Simulation summary

Within DFT-r2SCAN, tetragonal SnPb4SeTe4 (#139) is found to have a volume of 33.5 Å³/atom.

cubic VMnFe4 (#216) was studied in DFT-PBEsol (remark: doubtful), where its volume equals 11.5 Å³/atom.

monoclinic Y4SnAsS2 (#10) was studied in PET-OMAD-S (machine-learned potential), where its volume equals 23.3 Å³/atom.

Within DFT-PBEsol, orthorhombic TaMnIr2 (#47) (+0.75% isotropic strain within the (001) plane) (remark: not the ground state) is found to have a volume of 14.3 Å³/atom.

triclinic Pb4Cu4TeSSe4 (#2) (-1.2% isotropic strain within the (100) plane) was studied in vdW-DF3-opt2, where its volume equals 23.0 Å³/atom.

Within DFT-r2SCAN, tetragonal NaCuHgSiS4 (#82) is found to have a volume of 21.5 Å³/atom.

Within rev-vdW-DF2, alpha-CO is found to have a volume of 21.1 Å³/atom.

Within DFT-HSE06, tetragonal AgCuHgSiSe4 (#82) is found to have a volume of 24.3 Å³/atom.

Within TM, wolframite-type MgWO4 (#13) (-1% uniaxial strain parallel to [010]) is found to have a volume of 10.9 Å³/atom. In the lab, unstrained MgWO4 (P2/c) shows a volume of 10.98 Å³/atom (diffraction).

Within rVV10, GeBr4 (I-42m) (at 3 GPa) is found to have a volume of 28.1 Å³/atom. Experimentally, GeBr4 (P21/c) at ambient pressure has a volume of 34.68 Å³/atom (93 K, diffraction).

Within PET-OMat-S (machine-learned potential), CdSe (P42/mnm) is found to have a volume of 31.5 Å³/atom. When CdSe (P63mc) is measured, the volume is 28.05 Å³/atom (diffraction).

tetragonal CoRh6Pt (#123) was studied in DFT-r2SCAN, where its volume equals 13.7 Å³/atom.

Cs3Na6SbAs2O12 (I222) was studied in PET-OMAD-S (machine-learned potential), where its volume equals 17.3 Å³/atom.

Within PET-OMat-S (machine-learned potential), orthorhombic Be8Ta3Ti (#69) is found to have a volume of 11.5 Å³/atom.

cubic LuMn6Se8 (#225) was studied in DFT-PBEsol (remark: not the ground state), where its volume equals 28.0 Å³/atom.

tetragonal Zr5Te4 (#87) (+1.6% isotropic strain within the (001) plane) was studied in SevenNet-0 (machine-learned potential), where its volume equals 26.1 Å³/atom. Experiment gives unstrained Zr5Te4 (I4/m) a volume of 24.74 Å³/atom (293 K, diffraction).